Calculated properties

According to vdW-DF2, NiFe2Ti3 [P4/mmm] has a volume of 13.8 Å³ per atom.

According to PET-MAD-S 1.6 (machine-learned potential), Mg2Ba4Sb3As [Cm] has a volume of 37.1 Å³ per atom.

According to AFQMC, HgMgS2 [Cm] has a cohesive energy of 2.978 eV/atom.

According to SevenNet-0 (machine-learned potential), HfHgCuNaSSe3 [P1] has a volume of 27.5 Å³ per atom.

When ZrC (Fm-3m) is measured, the density is 6730 kg/m³. At the r²SCAN level, ZrC [P6/mmm] shows a density of 6.262 g/cm³, a mean distance to the nearest neighbour of 2.350 Å, a lattice constant a of 5.240 Å, a lattice constant c of 3.453 Å and a mean distance from the C site to its 5 nearest neighbours of 2.360 Å.

According to evGW@r2SCAN, MgZn3Se2Te2 [P3m1] has a theoretical smallest direct gap of 2.293 eV.

According to MS2, γ-MoC ((10-10) biaxial strain, ε = +1%) has a density of states within about 0.2 eV of the Fermi level of 0.202 states/eV per atom, a mean Fermi velocity of 5.560 10⁵ m/s, an energy relative to the unstrained cell of 4.899 meV/atom and a mean in-plane stress, positive in tension of 7.849 GPa.

According to MACE-MPA-0+D3(BJ) (machine-learned potential), Ti2Pt2S7Te [Cm] has a bulk modulus of 53 GPa.

According to HSE, Z-phase CrTaN [P4/nmm] ((100) biaxial strain, ε = +1%) has a theoretical band gap of 0.00 eV.

At the rev-vdW-DF2 level, Sn3ZrSe8 [R-3m] (remark: doubtful: it includes the strain energy of another functional's geometry) shows an energy of mixing from SnSe2 and ZrSe2 in the R-3m structure of 48.80 meV/atom.

According to r²SCAN, SnTiO4 [I-4m2] has a lowest optical phonon at the zone centre (negative if imaginary) of 101.1 cm⁻¹, a mean electronic relative permittivity of 4.833, a long-wavelength refractive index (mean over directions) of 2.198 and a birefringence (extraordinary less ordinary index) of -0.060.

At the GGA-PBEsol level, Pd3Si2 [P-3m1] shows a volume of 14.8 Å³ per atom.

According to r²SCAN, orthorhombic NaBF4 has a lowest optical phonon at the zone centre (negative if imaginary) of 41.01 cm⁻¹.

According to r²SCAN, vacancy-ordered double perovskite SnRb2Cl6 (uniaxial [001] strain of +2%, laterally clamped) has a mean distance to the nearest neighbour of 2.706 Å, a shortest distance from Sn to its first shell of neighbours of 2.447 Å and a longest distance from Sn to its first shell of neighbours of 2.456 Å.

At the DFT-LDA level, Si2CSn [Fmm2] shows a volume of 17.9 Å³ per atom.

When TaLuO4 (M'-type fergusonite, P2/a, P2/c) is measured, the electronic permittivity is 4.18 (ceramic, 300 K, infrared reflectivity fit). At the r²SCAN level, TaLuO4 [I4_1/a] shows a mean electronic relative permittivity of 4.370, a long-wavelength refractive index (mean over directions) of 2.090 and a birefringence (extraordinary less ordinary index) of -0.059.

According to MACE-MPA-0 (machine-learned potential), Fe8Ga2AlZn [P-1] has a volume of 12.5 Å³ per atom.

At the HISS level, NiGe [P4/nmm] (-3% biaxial strain in the (110) plane) shows a density of states within about 0.2 eV of the Fermi level of 0.212 states/eV per atom, a mean Fermi velocity of 8.525 10⁵ m/s, an energy relative to the unstrained cell of 31.90 meV/atom and a mean in-plane stress, positive in tension of -14.68 GPa.

According to r²SCAN, SnRhV [F-43m] has a lowest optical phonon at the zone centre (negative if imaginary) of 198.8 cm⁻¹, a mean lattice thermal conductivity at 300 K of 13.62 W/(m K) and a mean lattice thermal conductivity at 300 K with a single isotope of each element of 14.05 W/(m K).

At the HISS level, Pt2Si [I4/mmm] (+1.8% shear strain between [110] and [001]) shows a theoretical band gap of 0.00 eV.

In experiments on unstrained FeBaO3 (R3m), the volume is 13.08 Å³/atom (293 K, diffraction). According to BEEF-vdW, FeBaO3 [Pm-3m] ((001) biaxial strain, ε = -0.75%) has a volume of 12.5 Å³ per atom.

At the r²SCAN level, In3AsSb2 [P3m1] shows a theoretical band gap of 0.00 eV.

At the r²SCAN level, Zn6Te5O [Pm] shows an energy of formation of -0.58 eV per atom.

According to EAM (force field), AuPd4 [Immm] ((010) biaxial strain, ε = +0.5%) has a lowest optical phonon at the zone centre (negative if imaginary) of 60.14 cm⁻¹.